Calculated properties

MnSiN₂ (space group Pna2₁, #33) (biaxial ε∥ = +0.5%, (010) plane) was studied in r²SCAN, where its net moment equals 0.00 μB/atom.
Mg₂CoNb₂O₈ (space group C2/c, #15) was studied in r²SCAN, where its net moment equals 0.23 μB/atom.
LiAg₃Ir₂O₆ (space group C2/m, #12) was studied in r²SCAN, where its net moment equals 0.17 μB/atom.
Na3LiFe4S8 (space group P1) was studied in HSE, where its net moment equals 0.00 μB/atom.
V₃Al (space group Pm3̄n, #223) (using the V₃Ga cell parameters) was studied in GGA-PBE, where its net moment equals 0.26 μB/atom.
Within PBE+U, Na₇Mn₅O₁₂ (space group C2, #5) is found to have a net moment of 0.75 μB/atom.
TaCrC₂ (space group P4/mmm, #123) (5 GPa) was studied in GGA-PBEsol, where its net moment equals 0.45 μB/atom.
CrNbO₄ (space group I4̄m2, #119) (biaxial ε∥ = +0.5%, (110) plane) was studied in r²SCAN, where its net moment equals 0.50 μB/atom.
CdMnTe₂ (space group Cm, #8) was studied in DFT-LDA, where its net moment equals 0.00 μB/atom.
Li₃SbNi₂O₆ (space group C2/m, #12) (C2/m configuration, 56% heteroatomic pairs) was studied in GGA-PBE, where its net moment equals 0.33 μB/atom.
Within SCAN, Mg₇Ti (space group P6̄m2, #187) (biaxial ε∥ = +1.5%, (0001) plane) is found to have a net moment of 0.24 μB/atom.
Ba2VNbO6 (space group P4/mmm) (+0.75% uniaxial strain along [001]) was studied in GGA-PBEsol, where its net moment equals 0.16 μB/atom.
Within PBE+U, V4Cr2O9F3 (space group Amm2) is found to have a net moment of 0.61 μB/atom.
Within GGA-PBE, BiFeTe₃ (space group Pm3̄m, #221) (remark: doubtful) is found to have a net moment of 0.53 μB/atom.
Within HSE, a two-dimensional structure of CoBr₂ is found to have a net moment of 1.00 μB/atom.
Pr₂CdTiO₆ (space group Fm3̄m, #225) (using the Pr₂CoTiO₆ cell parameters) was studied in PBEsol+U (remark: doubtful: the run may have ended in a false, metastable or unconverged electronic or spin state), where its net moment equals 0.17 μB/atom.
Fe2IrPd5 (space group I4/mmm) (at 8 GPa) was studied in GGA-PBE, where its net moment equals 1.02 μB/atom.
Na₁₄MnNiO₉ (space group P3, #143) was studied in PBE+U, where its net moment equals 0.28 μB/atom.
FeCoNi (space group P3m1, #156) was studied in GGA-PBE, where its net moment equals 1.59 μB/atom. Experimentally, Fe0.333Co0.333Ni0.333 (alloy, Fm-3m) has a saturation moment per atom of 1.702 μB (5 K, SQUID magnetometry).
K₂MoCl₃Br₃ (space group R3m, #160) (uniaxially strained by -1.5% along [0001]) was studied in GGA-PBE, where its net moment equals 0.22 μB/atom.
Within GGA-PBE, L12 Fe₃Pd (space group Pm3̄m, #221) (FM state) is found to have a net moment of 2.13 μB/atom.
Fe₃Co₂Pt (space group Cmmm, #65) was studied in GGA-PBE, where its net moment equals 2.07 μB/atom.
Within r²SCAN, LiV₄Fe₃O₁₂ (space group R3̄, #148) is found to have a net moment of 0.76 μB/atom.
SrCdRuO₄ (space group I4mm, #107) was studied in GGA-PBEsol (remark: doubtful), where its net moment equals 0.03 μB/atom.
Co₂NiFe (space group I4/mmm, #139) was studied in GGA-PBEsol, where its net moment equals 1.59 μB/atom.
Within r²SCAN, LiCa₂V₃O₉ (space group C2, #5) is found to have a net moment of 0.13 μB/atom.
Within GGA-PBEsol, Heusler Co₂MnGa (+4.5% axial strain along [110] at fixed cross-section) is found to have a net moment of 1.03 μB/atom. When unstrained Co2MnGa (L21 full Heusler (Cu2MnAl type), Fm-3m) is measured, the saturation moment per atom is 1.012 μB (magnetometry).
Within r²SCAN, Co₂NiCu (space group Pmm2, #25) is found to have a net moment of 1.06 μB/atom.
BaCo2SbAsO8 (space group R3) (on the lattice of BaCo2AsPO8) was studied in revPBE, where its net moment equals 0.46 μB/atom.
VWO5 (space group Pmn21) (-1.2% biaxial strain in the (001) plane) was studied in GGA-PBEsol, where its net moment equals 0.11 μB/atom.
Within AM05, K2LiFeF6 (space group P-3m1) is found to have a net moment of 0.50 μB/atom.
Fe (space group Im-3m) was studied in WC, where its net moment equals 2.02 μB/atom. Experimentally, Fe (Im-3m) has a saturation moment per atom of 2.217 μB.